Simulation summary

[HSEsol] Ba2YTaO6 (P4/mmm): theoretical minimum direct band gap = 4.020 eV; vs experimental value: Ba2YTaO6 (Fm-3m): band gap = 4.6 eV (powder, diffuse reflectance)
[r²SCAN] GeSb2Se4, sheet: theoretical band gap = 0.28 eV
[MACE-MPA-0 (machine-learned potential)] PbSSeZn (P3m1): heat of formation = -0.50 eV per atom
[BLYP] ordered Rb0.5Li0.5Au (P4/mmm), pressurized to 8 GPa: atomic volume = 20.9 Å3/atom
[r²SCAN] Zr4GeSb7 (Pm), +1.6% biaxial strain in the (001) plane: d_max from Ge to its first coordination shell = 3.114 Å, strain along the (001) plane normal = -0.866 %
[GGA-PBEsol] AlInO3 (R-3): static dielectric constant ε0 = 12.1
[RPBE] gamma′-Fe4C (Pm-3m), +3% uniaxial strain along [111], other dimensions held: magnetic moment = 1.68 Bohr magnetons per atom
[PBE0@PBE] Cd3MgTe6Zn2 (P3m1), (0001) in-plane biaxial strain of +1%: theoretical minimum direct band gap = 2.439 eV